DFT results

formula; symmetry; case; method; remark; volume per atom [Å³/atom]; experiment
AlGaN2; Cm; (001)-plane biaxial strain: -0.8%; r²SCAN; -; 10.8; -
MnMo7; P4/mmm; -0.8% biaxial strain in the (100) plane; SevenNet-l3i5 (machine-learned potential); -; 15.5; -
VTaRu2O8; Imm2; (010)-plane biaxial strain: +2.4%; GGA-PBEsol; -; 10.8; -
Ag2Mg2Sr3As4; P-3m1; -; HSE; -; 25.1; -
Ag2GeS3; Cmc21; -; GGA-PBEsol; -; 21.6; volume = 22.06 Å³/atom (diffraction)
C8H5ClAs4; P-1; -; PET-OMat-S+D3(BJ) (machine-learned potential); doubtful: it relaxed to a cell whose proportions differ from the given one's by over 8%; 13.7; -
orthorhombic U; -; -; GGA-PBEsol; -; 19.1; volume = 20.58 Å³/atom (diffraction)
AlNi6Te2; I4mm; ε_[001] = +3%, uniaxial; PET-OMat-S (machine-learned potential); -; 14.7; -
C16H4Cl4N4; P-1; at 1.5 GPa; HSE06+D3; -; 11.8; C16H4Cl4N4 (P-1) at ambient pressure: volume = 12.89 Å³/atom (296 K, diffraction)
Ga3CuZr2; R-3m; -; GGA-PBEsol; -; 16.1; -
PbEr3B; Pm-3m; -; PET-OMat-S (machine-learned potential); -; 24.7; -
ZnSc2GdN; P4/mmm; at 7.5 GPa; GGA-PBEsol; -; 17.0; -